First-principles data

Within r²SCAN, iron arsenide (FeAs) in #194 is found to have a net magnetic moment of 0.0 μB per atom. GdAg3Te3 in R-3 was studied in r2SCAN+rVV10, where its shear modulus equals 17 GPa and its Young's modulus equals 44 GPa. A neutral copper vacancy (V_Cu) in Cu2GeS2Se in #44 (Cu-rich) was studied in r²SCAN, where its formation energy equals 0.5 eV. strontium indium arsenide (SrInAs) in #62 was studied in r²SCAN, where its volume equals 29 Å³ per atom. Within r²SCAN, a (114)-oriented AsPd4Si surface in #62 is found to have a surface energy of 1.1 J/m². a (110)-oriented chalcopyrite InLiTe2 surface was studied in RPBE (remark: relaxed again to a volume 9% larger than its try's), where its adsorption energy of C by RPBE equals 5.30 eV. In the lab, DyMn2O5 (Pbam) shows an ordered moment of 7.47 μB (orthorhombic Pbam (weakly distorted to Pm), LT commensurate magnetic phase, for Dy, 2 K, single crystal neutron diffraction). dysprosium manganese oxide (DyMn2O5) in #55 was studied in r2SCAN+U (remark: 4f moments left out), where its largest atomic moment equals 3.27 μB, its magnetisation equals 0.00 T and its lead of parallel spins over the best other order equals -7 meV per magnetic atom. Within r2SCAN+rVV10, the (001) surface of CsGaP in Immm is found to have a work function of 1.8 eV. Within r²SCAN, calcium magnesium fluoride (CaMgF4) in #14 is found to have a hole self-trapping energy of 2.067 eV and a depth of the self-trapped hole's level of 5.09 eV. Within r²SCAN, Al3BC in P63cm is found to have an energy of the cheapest swap of two unlike atoms of 5.36 eV. Cu on Ti's site in Ti2SnO6 in P-31m was studied in the study of a defect (r2SCAN, against HSE06's band edges), where its defect's formation energy in mid-gap, under the growth that favours it equals 1.70 eV. yttrium zirconium nitride (Y4ZrN5) in #71 was studied in r²SCAN, where its bulk modulus equals 187 GPa. Measurements on HfO2 (monoclinic, P21/c) find a formation enthalpy of -1144.7 kJ/mol (298 K). Within r2SCAN+rVV10, rutile HfO2 in #136 is found to have a formation energy of -3.8 eV per atom. a (10-14)-oriented GeSc2Te surface in #166 was studied in r²SCAN, where its work function equals 4.2 eV. scandium niobium nitride (ScNbN2) in #123 was studied in r2SCAN+rVV10, where its volume equals 11 Å³ per atom. Within r²SCAN, Ga2SiSe in Pna21 is found to have a net magnetic moment of 0.0 μB per atom. Within HSE06, titanium tungsten oxide (Ti3W2O12) in #60 is found to have a volume of 16 Å³ per atom. Interstitial Ag in tetradymite-type Bi2Te2Se in R-3m was studied in a hydrogen-like model (on r2SCAN+rVV10's band mass) (remark: a hydrogen-like estimate), where its defect's donor level, below the conduction-band bottom equals 0.00 eV and its defect's deepest level, from the nearer band edge equals 0.00 eV. Within r²SCAN, the (10-1) surface of AgAl3As2Te2 in C2 (remark: on (10−1), nearest to Al and Te) is found to have an energy of H2's fragments side by side in r2SCAN of -0.08 eV. Within PBEsol, the (105) facet of lanthanum indium oxide (La2InO2) in #139 is found to have a surface energy of 0.6 J/m². the La-Ni-Ir compound La4Ni3Ir in #25 was studied in LDA, where its formation energy equals -0.4 eV per atom. Within r2SCAN+rVV10, a (010)-oriented wurtz-stannite CdGeLi2S4 surface (atoms: as cut) is found to have a semilocal ionisation energy of 5.74 eV and a semilocal electron affinity of 2.90 eV. The (110) surface of YSc5Pd6 in P4/mmm was studied in r²SCAN, where its surface energy equals 1.2 J/m². the Ta-Ni compound TaNi5 in #65 was studied in r²SCAN, where its bulk modulus equals 234 GPa. the Ta-Os compound Ta3Os2 in #139 was studied in r²SCAN, where its shear modulus equals 94 GPa and its Young's modulus equals 254 GPa. The (112) facet of zirconium copper silicide (ZrCu2Si2) in #139 was studied in r²SCAN, where its work function equals 4.7 eV. Within r²SCAN, a dilute Hg solute in RuN2 in Pnnm is found to have a heat of solution of Hg of 3.10 eV, a heat of solution of Hg at saturation of 3.10 eV and a change of volume by one atom of Hg of 7.5 Å³. Within r2SCAN+rVV10, Hf7N8 in P-1 is found to have a shear modulus of 172 GPa and a Young's modulus of 422 GPa. The (211) surface of Ni4Al in I4/m was studied in r²SCAN, where its work function equals 4.4 eV. a (010)-oriented HgLi2O4Si surface in #31 was studied in band alignment in G0W0 (on r2SCAN's bands), where its ionisation energy by G0W0 at the most stable face equals 7.39 eV and its electron affinity by G0W0 at the most stable face equals 3.61 eV. Within r2SCAN+U, CoGeNa2O4 in #7 (remark: the magnetic order is undecided) is found to have a net magnetic moment of 0.4 μB per atom. NaSi2N3 in Cmc21 was studied in HSE06+D3, where its computed least direct gap equals 6.11 eV, its density equals 3.27 g/cm³ and its energy above competing phases equals -144 meV/atom.